{"formula": "Cu3Sn", "sg": "P63/mmc", "case": "Pt substituting for Cu, 5.56% Pt", "xc": "r²SCAN", "a [Å]": 5.530, "lattice parameter c [Å]": 4.294, "avg. dopant–NN distance (12 neighbors) [Å]": 2.743, "volume change per atom [%]": 1.158}
{"formula": "LaPtRhGe2", "case": "(100) slab, about 8 Å thick (on the ordered crystal's own axes)", "xc": "PBEsol", "a [Å]": 4.267, "b-axis lattice constant [Å]": 10.22, "average nearest-neighbour interatomic distance [Å]": 2.581, "vertical height h between the lowest and highest atoms [Å]": 6.872}
{"formula": "Rh2Ge", "sg": "Pnma", "xc": "r²SCAN", "a [Å]": 5.495, "b-axis lattice constant [Å]": 4.006, "lattice parameter c [Å]": 7.581, "mass density [g/cm3]": 11.08, "average nearest-neighbour interatomic distance [Å]": 2.487, "shortest nearest-neighbor distance [Å]": 2.468, "observed": "a = 5.44, b = 4, c = 7.57 Å (diffraction, on the paper's own axes), density 11.4 g/cm³ (experimental, not X-ray)"}
{"formula": "FeGa", "sg": "R-3m, no. 166", "xc": "r²SCAN", "a [Å]": 12.46, "lattice parameter c [Å]": 7.699, "observed": "a = 12.437, c = 7.764 Å (powder diffraction refinement)"}
{"formula": "Sc6RuTe2", "sg": "P31m, no. 157", "case": "Y replacing Sc (11-fold site), 1 in 18", "xc": "r²SCAN", "a [Å]": 7.715, "lattice parameter c [Å]": 3.873, "avg. dopant–NN distance (11 neighbors) [Å]": 3.270, "volume change per atom [%]": 1.550}
{"formula": "ZnPbTi4N2", "sg": "P-6m2, no. 187", "case": "Co replacing Ti (site 2 of 2), 1 in 16", "xc": "r2SCAN+rVV10", "a [Å]": 3.087, "lattice parameter c [Å]": 13.44, "avg. dopant–NN distance (3 neighbors) [Å]": 1.985, "volume change per atom [%]": -0.229}
{"formula": "Y2ScN3", "sg": "Cmc21, no. 36", "case": "Cd replacing Sc, 25% Cd", "xc": "r²SCAN", "a [Å]": 11.88, "b-axis lattice constant [Å]": 6.766, "lattice parameter c [Å]": 4.801, "avg. dopant–NN distance (4 neighbors) [Å]": 2.353, "volume change per atom [%]": 1.006}
{"formula": "WSTe", "sg": "F-43m, no. 216", "case": "Br replacing S, 1 in 16", "xc": "r²SCAN", "remark": "doubtful: the cells may differ in a second way, such as a distortion that only some of them made, so their differences needn't come from the stated change", "a [Å]": 10.29, "volume change per atom [%]": 0.173}
{"formula": "strontium metasilicate", "sg": "Pm-3m, no. 221", "case": "Ge replacing Si, 1 in 8", "xc": "r²SCAN", "a [Å]": 3.676, "avg. dopant–NN distance (6 neighbors) [Å]": 1.896, "volume change per atom [%]": 1.501}
{"formula": "Mn2CoPdNi4", "sg": "Pmmm", "xc": "PBEsol", "a [Å]": 3.570, "b-axis lattice constant [Å]": 3.586, "lattice parameter c [Å]": 7.075}
{"formula": "chalcopyrite copper indium telluride", "case": "Zn replacing Cu, 1 in 8", "xc": "r²SCAN", "a [Å]": 6.277, "lattice parameter c [Å]": 12.52, "avg. dopant–NN distance (4 neighbors) [Å]": 2.668, "volume change per atom [%]": 1.671}
{"formula": "InAl4P5", "sg": "Cm, no. 8", "xc": "r²SCAN", "a [Å]": 13.03, "b-axis lattice constant [Å]": 3.929, "lattice parameter c [Å]": 9.631, "conventional-cell β [°]": 119.5}
{"formula": "CsAlTe3", "sg": "P21/c, no. 14", "xc": "PBEsol", "a [Å]": 7.982, "b-axis lattice constant [Å]": 13.61, "lattice parameter c [Å]": 7.181}
{"formula": "scandium bromide", "case": "Te replacing Br in a sheet, 1 in 24", "xc": "r²SCAN", "a [Å]": 6.751, "vertical height h between the lowest and highest atoms [Å]": 3.421, "avg. dopant–NN distance (2 neighbors) [Å]": 2.911, "change in the in-plane area per atom [%]": 0.321}
{"formula": "Mg2Zn5O7", "sg": "Imm2", "xc": "r²SCAN", "a [Å]": 3.224, "b-axis lattice constant [Å]": 22.51, "lattice parameter c [Å]": 4.554}
{"formula": "Ta6SbAs8P3", "sg": "Cm, no. 8", "case": "far pair", "xc": "r²SCAN", "a [Å]": 9.359, "b-axis lattice constant [Å]": 10.27, "lattice parameter c [Å]": 13.47, "closest separation of the Sb atom pair [Å]": 5.035}